ReRh2Ir in P63/mmc / r²SCAN / volume: 14.0 Å³/atom
CuGa in C2/m / r²SCAN / volume: 13.9 Å³/atom
LiScC in P4/nmm / r²SCAN / volume: 11.4 Å³/atom
pašavaite (Pd<sub>3</sub>Pb<sub>2</sub>Te<sub>2</sub>) / r²SCAN / volume: 24.5 Å³/atom [observed: volume = 23.04 Å³/atom (diffraction)]
Na<sub>2</sub>Hg<sub>3</sub>S<sub>4</sub> in #61 / r²SCAN / volume: 24.0 Å³/atom
PbCu<sub>2</sub>SiS<sub>4</sub> in #152 / r²SCAN / volume: 19.9 Å³/atom
Cs5GdO4 in Cmc21 / r²SCAN / volume: 29.6 Å³/atom
IrBe in #221 / GGA-PBE / volume: 11.0 Å³/atom
KZn4P3 in R-3m / r²SCAN / volume: 19.9 Å³/atom [observed: volume = 20.19 Å³/atom (200 K, diffraction)]
Rh<sub>5</sub>Cu<sub>3</sub> in #166 / r²SCAN / volume: 13.0 Å³/atom
praseodymium gallate in #167 / GGA-PBEsol / volume: 11.5 Å³/atom
KZnSb in #194 / r2SCAN+rVV10 / volume: 30.4 Å³/atom [observed: volume = 31.24 Å³/atom (diffraction)]
ordered Rb<sub>0.5</sub>K<sub>0.5</sub>BiO<sub>3</sub> in #146 / r²SCAN / volume: 17.8 Å³/atom
CuGaCl<sub>4</sub> in #112 / r²SCAN / volume: 24.9 Å³/atom [observed: volume = 24.90 Å³/atom (288 K, diffraction)]
Zr<sub>3</sub>Si<sub>4</sub>Te<sub>2</sub> in #139 / r²SCAN / volume: 21.6 Å³/atom
Rb<sub>4</sub>GeO<sub>4</sub> in #15 / r²SCAN / volume: 21.1 Å³/atom [observed: Rb4GeO4 (P21/c): volume = 20.65 Å³/atom (diffraction)]